Calculated properties

Compound	Symmetry	Case	observed	Theory	Remark	Result
double perovskite Ba₂CoMoO₆	-	at 5 GPa	Ba2CoMoO6 (Fm-3m) at ambient pressure: volume 13.22 Å³/atom (diffraction)	PBEsol	-	volume per atom 12.4 Å³/atom
CoNi₃Si₈	C2/m	+1.5% biaxial strain in the (010) plane, other dimensions held	-	PBE	-	DOS within ~0.4 eV of EF 0.238 states/eV per atom; strain energy per atom 6.303 meV atom⁻¹; avg. in-plane stress (+ = tension) 4.901 GPa
MnSbS₃	C2/m	-	-	rev-vdW-DF2	-	volume per atom 20.9 Å³/atom
InBN₂	R3m	-	-	PBEsol	doubtful: the cell is unstable against strain in DFT	elastic constant C11 -83.84 GPa; elastic constant C12 445.2 GPa; elastic constant C13 113.5 GPa; elastic constant C33 544.1 GPa; elastic constant C44 56.74 GPa